First-principles data

With r2SCAN, we obtain for HfV<sub>2</sub>SSe<sub>5</sub> (P3m1, #156) (remark: doubtful: it includes the strain energy of another functional's geometry) an E<sub>f</sub> of -1.09 eV atom⁻¹.

With HSE06, we obtain for SrNbNO<sub>2</sub> (I4cm, #108) a theoretical bandgap of 2.79 eV. Measurements on SrNbNO2 (alloy, I4/mcm) find a band gap of 1.9 eV (optical absorption edge).

Calculations on MgCd<sub>2</sub>ZnTe<sub>4</sub> (Pmm2, #25) with HSE06 yield a mean bond length at the Mg site for 4-fold coordination of 2.796 Å.

Calculations on LuZrGe<sub>4</sub> (Pm, #6) with PET-OMAD-S (machine-learned potential) yield a cell volume per atom of 18.5 Å^3/atom.

With HISS, we obtain for MgCd<sub>2</sub>HgTe<sub>4</sub> (P-42m, #111) (at p = 2 GPa) a theoretical bandgap of 1.93 eV.

Calculations on Rh<sub>2</sub>CdHg<sub>3</sub> (Cmmm, #65) (uniaxially strained by +3% along [010]) with r2SCAN yield a d<sub>max</sub> from Cd to its first coordination shell of 3.054 Å and a mean lateral strain ε<sub>lat</sub> of -0.992 %.

With r2SCAN, we obtain for zinc blende aluminum phosphide (F-43m, #216) a cell volume per atom of 20.5 Å^3/atom.

Calculations on GeSiC2 (P-6m2) (at 6 GPa) with PBEsol on HSE06 bands+SOC yield an isotropic average of the electron mobility at T = 300 K of 128.4 cm²/Vs, a μ<sub>e</sub> in the basal plane at 300 K of 160.5 cm²/Vs, an electron mobility μ<sub>e</sub> in the c direction at 300 K of 64.34 cm²/Vs, a Tr(μ<sub>h</sub>)/3 at T = 300 K of 40.77 cm²/Vs, a hole mobility in the ab plane at 300 K of 46.38 cm²/Vs and a μ<sub>h</sub> along c at 300 K of 29.56 cm²/Vs.

Calculations on RhAsSe (P2<sub>1</sub>3, #198) (-0.75% (111) biaxial strain) with MN12-SX yield a theoretical bandgap of 1.85 eV.

With r2SCAN, we obtain for Ba<sub>4</sub>SiGeS<sub>4</sub>Se<sub>4</sub> (Pm, #6) a cell volume per atom of 29.4 Å^3/atom.

Calculations on GeBiF<sub>5</sub> (C2/c, #15) with PBEsol yield a bulk modulus B of 23 GPa.

Calculations on InP (indium phosphide) with LDA yield a cell volume per atom of 24.7 Å^3/atom. Measurements on it find a volume of 25.03 Å³/atom (diffraction).